ScFe4P2 in P42/mnm, (221) surface | DFT (r2SCAN) | surface energy 1.66 J/m2
F7 Hg1 Sb1 Te1 in P-1 | r2SCAN+rVV10 (remark: with spin-orbit coupling) | energy above competing phases 77 meV/atom
Hf12 Mg1 N6 S12 in P-31m, spin-paired calculation | DFT (r2SCAN) | volume 17.1 Å³/atom
Hf₂Te (hafnium telluride) in C2/m | DFT (r2SCAN) | density 10.07 g/cm³ | energy above competing phases 26 meV/atom | cohesive energy 5.55 eV/atom | states at Fermi level 0.58 per eV per atom
ScTi₃Ru₆Si₂ (scandium titanium ruthenium silicide) in Immm, (100)-oriented surface | DFT (r2SCAN) | work function 4.31 eV
Fe2RuAl2Si3 in P-1 | hybrid DFT (HSE06) | calculated least direct gap 0.53 eV | calculated band gap with spin-orbit coupling 0.15 eV
NiO₂ (nickel oxide) in Pnma | r2SCAN+rVV10 | bulk modulus 134 GPa
FeGaAlSe₄ (iron gallium aluminum selenide) in P222, neutral Ga-site vacancy | DFT (r2SCAN) | change of the net moment by a vacancy 1 μB
CsPtGa₄Ge₂ (cesium platinum gallium germanide) in P4/mmm | DFT (r2SCAN) | shear modulus 19 GPa | Young's modulus 49 GPa
Na₂Ti₄Nb₅N₁₁ (sodium titanium niobium nitride) in P-6m2 | DFT (r2SCAN) | net magnetic moment 0.00 μB/atom
Mg₅In₂ intermetallic in Ibam | r2SCAN+rVV10 | net magnetic moment 0.00 μB/atom
SrNiO₂ (strontium nickel oxide) in Pmmn | r2SCAN+U | volume 13.2 Å³/atom; vs measured: SrNiO2 (Cmcm): volume 14.34 Å³/atom (diffraction)